Simulation summary

AgBS2 in P21 | SCAN0 | computed E_g^dir 3.110 eV
27R-SiC in R3m, +2% [0001] uniaxial strain, lateral dimensions fixed | HSE | computed E_g^dir 4.219 eV; vs experimental value: unstrained SiC (cubic, F-43m): smallest direct gap 6.0 eV (300 K)
wurtzite-stannite Cu2CdSiS4, under 7.5 GPa | PBEsol+D3(BJ) | computed E_g^dir 1.311 eV; vs experimental value: Cu2CdSiS4 (orthorhombic, Pmn21) at ambient pressure: band gap 2.45 eV
Ga3AlP3Sb in R3m | HSE | computed E_g^dir 0.649 eV
coesite (SiO2), biaxial ε_∥ = -0.5%, (010) plane | HSE | computed E_g^dir 7.888 eV; vs experimental value: unstrained SiO2 (P42/mnm): optical gap 8.75 eV (single crystal, 290 K, optical absorption threshold)
Ca2La2Ag2SeS5 in Cm | DD-r2SCANH+SOC | computed E_g^dir 2.140 eV
ScZnAlO4 in R3m, -2.4% uniaxial deformation along [0001] | HSE | computed E_g^dir 5.188 eV
Ba4H4At3Cl in I4mm | HSE | computed E_g^dir 3.909 eV
Cs2NaIrCl6 in Fm-3m, -0.8% uniaxial deformation along [110] | HSE | computed E_g^dir 3.071 eV
Ca2ScTaO6 in P4/mmm | HSE | computed E_g^dir 4.589 eV
RbMgSbI6 in P312 | GLLB-SC | computed E_g^dir 4.067 eV
Li6OTe2 in P-3m1 | GW (G0W0@PBEsol) | computed E_g^dir 2.564 eV